First-principles data

Calculations on perovskite sodium antimonate [Pnma, No. 62] (relaxed from Pna2_1) with vdW-DF2 yield a calculated direct band gap of 1.455 eV. In the lab, NaSbO3 (ilmenite, R-3) shows a band gap of 3.6 eV.
With HSEsol, we obtain for ordered HfS<sub>1.75</sub>Se<sub>0.25</sub> [R3m, No. 160] a calculated direct band gap of 1.221 eV.
With LDA, we obtain for a 2D sheet of GeSb<sub>2</sub>S<sub>4</sub> (uniaxial strain ε<sub>yy</sub> = -2.4%, y in-plane and ⊥ shortest lattice vector) (remark: doubtful: the gap is so narrow that the bands may be crossed or inverted) a calculated direct band gap of 0.399 eV.
Calculations on ordered W<sub>0.5</sub>Mo<sub>0.5</sub>S<sub>2</sub> [P-6m2, No. 187] (uniaxial strain ε = +1% along [11-20]) with PBE0 yield a calculated direct band gap of 2.817 eV. In experiments on unstrained W0.5Mo0.5S2 (alloy, 2H, P63/mmc), the smallest direct gap is 1.94 eV (80 K, reflectance spectroscopy).
Calculations on WMo<sub>3</sub>S<sub>3</sub>Te<sub>5</sub> [Pm, No. 6] (under 1 GPa) with PBE0@PBE yield a calculated direct band gap of 2.124 eV.
With r2SCAN, we obtain for titanium orthosilicate (TiSiO<sub>4</sub>) [Pnc2, No. 30] (-2% (001) biaxial strain) a calculated direct band gap of 3.244 eV.
Calculations on ordered Sn<sub>0.5</sub>Si<sub>0.5</sub>O<sub>2</sub> [I-4, No. 82] with r2SCAN yield a calculated direct band gap of 3.931 eV.
Calculations on Pb<sub>2</sub>HfZrO<sub>6</sub> [Amm2, No. 38] (under 12 GPa) with HSE06@PBE yield a calculated direct band gap of 3.815 eV.
Calculations on LaBiAl<sub>2</sub>O<sub>6</sub> [I-42m, No. 121] (+3.6% (001) biaxial strain) with PW91 yield a calculated direct band gap of 2.471 eV.
With HSE06@PBE, we obtain for TaNbO<sub>5</sub> [C2/m, No. 12] (uniaxial strain ε = -3.6% along [010]) a calculated direct band gap of 4.355 eV.
Calculations on lithium aluminum telluride (LiAlTe<sub>2</sub>) [R3m, No. 160] with PBE yield a calculated direct band gap of 0.300 eV.
With PBEsol+U, we obtain for CaPbTi<sub>2</sub>O<sub>6</sub> [P4/mmm, No. 123] (under 4 GPa) a calculated direct band gap of 1.928 eV.
Calculations on lead metastannate (PbSnO<sub>3</sub>) [Pm-3m, No. 221] (in the PbTiO<sub>3</sub> lattice) with HSE06 yield a calculated direct band gap of 4.141 eV. In the lab, unstrained PbSnO3 (Fd-3m) shows a band gap of 2.8 eV (powder, UV-vis diffuse reflectance).
Calculations on Mg<sub>2</sub>ZnHgSTe<sub>3</sub> [Pmm2, No. 25] (+1% (001) biaxial strain) with LDA yield a calculated direct band gap of 0.681 eV.
Calculations on Mg2SSe [P-4m2] (+1.6% uniaxial strain along [001]) with PBE yield a calculated direct band gap of 2.815 eV.
Calculations on SrMgTi2O6 [I4mm] with PBEsol0 yield a calculated direct band gap of 4.963 eV.